orthorhombic Cs₂PdTe₂ in #71 was studied in PBEsol, where its volume equals 37.1 Å³ per atom.

monoclinic In₃Ga₃Sb₂P₄ in #8 was studied in PET-MAD-S 1.6 (machine-learned potential), where its volume equals 25.5 Å³ per atom.

monoclinic RuRh₅ in #10 was studied in HSE06, where its volume equals 13.4 Å³ per atom.

orthorhombic Sc₃GaN₄ in #65 (-1.5% biaxial strain in the (010) plane) was studied in SOGGA, where its volume equals 10.6 Å³ per atom.

monoclinic In₂GaAlAs₂P₂ in #8 was studied in HSE06, where its volume equals 24.2 Å³ per atom.

Within r²SCAN-L, B2 RhAl in #221 (-2% biaxial strain in the (110) plane) is found to have a volume of 13.0 Å³ per atom.

rhombohedral CaRhCl₆ in #166 was studied in MS0, where its volume equals 31.3 Å³ per atom.

monoclinic Pb₂Sn₂HgTe₅ in #8 was studied in LDA, where its volume equals 30.6 Å³ per atom.

tetragonal BeSe in #136 was studied in r²SCAN+D3(BJ)-ATM, where its volume equals 17.8 Å³ per atom.

rhombohedral Ag₂PbSnCl₆ in #146 was studied in LDA, where its volume equals 25.0 Å³ per atom.

tetragonal YTiNb₂Ge₂ in #99 was studied in HSEsol, where its volume equals 18.6 Å³ per atom.

SrPbFeNbO6 in F-43m was studied in PET-OMat-S (machine-learned potential) (remark: not the ground state), where its volume equals 12.7 Å³ per atom.

orthorhombic Si₇C in #25 (-2.4% uniaxial strain along [010]) was studied in Tersoff (force field), where its volume equals 16.8 Å³ per atom.

Within HSE12, CsCl-type CaPd is found to have a volume of 22.2 Å³ per atom.

Within rVV10, orthorhombic In₂O₂ClBr in #25 is found to have a volume of 21.0 Å³ per atom.

Ti3Ru3GeSi2 in P-62m was studied in OFR2, where its volume equals 14.4 Å³ per atom.

Within r²SCAN, MgZrRuRh in F-43m is found to have a volume of 16.1 Å³ per atom.

Within HSE06+D3(BJ), monoclinic In₂Te₅ in #12 (+0.75% uniaxial strain along [010]) is found to have a volume of 31.8 Å³ per atom. Measurements on unstrained In2Te5 (C2/c) find a volume of 35.19 Å³/atom (diffraction).

monoclinic C₂Si₃ in #8 was studied in r²SCAN+rVV10, where its volume equals 11.8 Å³ per atom.

V4C in I41/amd was studied in HSE03+SOC, where its volume equals 11.6 Å³ per atom.

IrNiCu4 in P4/mmm was studied in PBEsol, where its volume equals 11.7 Å³ per atom.

Within PBEsol, tetragonal InGa₂P₃ in #119 is found to have a volume of 21.7 Å³ per atom.

Within GFN1-xTB (tight binding), tetragonal Ag₂CdI₄ in #121 (-1.2% biaxial strain in the (100) plane) is found to have a volume of 37.5 Å³ per atom.

TaNSe in R-3m was studied in optPBE-vdW, where its volume equals 17.3 Å³ per atom.

stannite-type Cu₂CdSiTe₄ was studied in r²SCAN, where its volume equals 28.0 Å³ per atom.

monoclinic GaAlP₂ in #11 was studied in PET-MAD-S 1.6+D3(BJ) (machine-learned potential), where its volume equals 20.4 Å³ per atom.

Zr3S2Se4 in P3m1 was studied in rVV10, where its volume equals 25.0 Å³ per atom.

orthorhombic MgWRh₂ in #65 was studied in SOGGA, where its volume equals 14.5 Å³ per atom.

beta-Nb₂N in #162 was studied in HSE06, where its volume equals 13.2 Å³ per atom.

tetragonal MgZn₄Se₅ in #119 (-4.5% biaxial strain in the (001) plane) was studied in PET-MAD-S 1.6 (machine-learned potential), where its volume equals 22.4 Å³ per atom.

Within r²SCAN+D3(BJ)-ATM, monoclinic KLaTi₂O₆ in #12 is found to have a volume of 16.8 Å³ per atom.

Ir4Ni in R-3m was studied in HSE06, where its volume equals 13.4 Å³ per atom.